Simulation summary

With vdW-DF2, we obtain for antiperovskite tetracobalt nitride a net magnetic moment μ of 1.25 μ_B/atom. With PBEsol, we obtain for rhombohedral Fe1 Zn5 [R32, rhombohedral] (remark: not the ground state) a net magnetic moment μ of 0.23 μ_B/atom. Calculations on Zr2TiFe3 [R-3m] with PBEsol yield a net magnetic moment μ of 0.46 μ_B/atom. With HSE06, we obtain for Tm2In [P63/mmc] (remark: doubtful: the cells may be in different spin or electronic states, so their differences needn't come from the stated change) a net magnetic moment μ of 1.00 μ_B/atom. Calculations on Hf6Nb2VIn3 [Cmmm] with PBEsol yield a net magnetic moment μ of 0.09 μ_B/atom. With HSEsol, we obtain for trigonal As2 Cr1 Hf1 [P-3m1, trigonal] (-1% biaxial strain in the (0001) plane) a net magnetic moment μ of 0.00 μ_B/atom. Calculations on trigonal Bi2 Co1 O6 [P-31m, trigonal] (+2.4% uniaxial strain along [0001]) with HSE06 yield a net magnetic moment μ of 0.33 μ_B/atom. Calculations on tetragonal Co5 Cr1 [P4/mmm, tetragonal] with r2SCAN+rVV10 yield a net magnetic moment μ of 1.44 μ_B/atom. With HSE06, we obtain for rhombohedral Au1 Ca2 Co3 [R-3m, rhombohedral] (+2% biaxial strain in the (10-10) plane, other dimensions held) a net magnetic moment μ of 0.74 μ_B/atom. With MS-PBEl, we obtain for cubic Co1 Ga1 Mn2 [F-43m, cubic] (+2.4% biaxial strain in the (111) plane) a net magnetic moment μ of 2.00 μ_B/atom. Measurements on unstrained Co1 Ga1 Mn2 (F-43m) find a saturation moment per atom of 0.5125 μB (polycrystal, 5 K, SQUID VSM magnetisation). With MS0, we obtain for cubic Rh1 Ti3 [Fm-3m, cubic] (remark: not the ground state) a net magnetic moment μ of 0.73 μ_B/atom. With LDA+U, we obtain for cubic perovskite strontium ferrate(IV) (+3% uniaxial strain along [001]) a net magnetic moment μ of 0.83 μ_B/atom. As measured, unstrained SrFeO3 (Pm-3m) has a saturation moment per atom of 0.7 μB (in a saturating field, 4 K, pulsed-field magnetization along [111]). With r2SCAN+SOC, we obtain for Na2TiCrS4 [P2/m] a net magnetic moment μ of 0.50 μ_B/atom. Calculations on ZrNbMn2 [P4/mmm] with rev-vdW-DF2 yield a net magnetic moment μ of 0.09 μ_B/atom. Calculations on trigonal Cs2PuCl6 (dicesium hexachloroplutonate) [P-3m1, trigonal] (+2.4% biaxial strain in the (11-20) plane) with SCAN+rVV10 yield a net magnetic moment μ of 0.44 μ_B/atom. Calculations on cubic Al1 Pd2 V1 [Fm-3m, cubic] (on the lattice of VNi2Al) with HSE06 yield a net magnetic moment μ of 0.59 μ_B/atom. Calculations on rhombohedral FeF3 [R-3c] with r²SCAN (remark: not the ground state) yield a net magnetic moment μ of 1.25 μ_B/atom. Calculations on rhombohedral Ca1 Co1 Cu2 [R3m, rhombohedral] with PBEsol+SOC yield a net magnetic moment μ of 0.27 μ_B/atom. With PBEsol, we obtain for monoclinic Fe1 Ir1 Nb1 Ni1 [P2/m, monoclinic] a net magnetic moment μ of 0.40 μ_B/atom. Calculations on rhombohedral NiO (nickel(II) oxide) [R-3m, rhombohedral] with r2SCAN+SOC yield a net magnetic moment μ of 0.00 μ_B/atom. Calculations on V3Mo3Ni2 [R32] with LDA yield a net magnetic moment μ of 0.00 μ_B/atom. Calculations on tetragonal Br1 Cs2 F5 K1 Mo1 [I4mm, tetragonal] (+3% biaxial strain in the (001) plane) with r²SCAN yield a net magnetic moment μ of 0.30 μ_B/atom. With r²SCAN, we obtain for rhombohedral Ga3 In1 Sb5 Ti1 [R3m, rhombohedral] a net magnetic moment μ of 0.10 μ_B/atom. With optB88-vdW, we obtain for infinite-layer LaNiO2 a net magnetic moment μ of 0.00 μ_B/atom.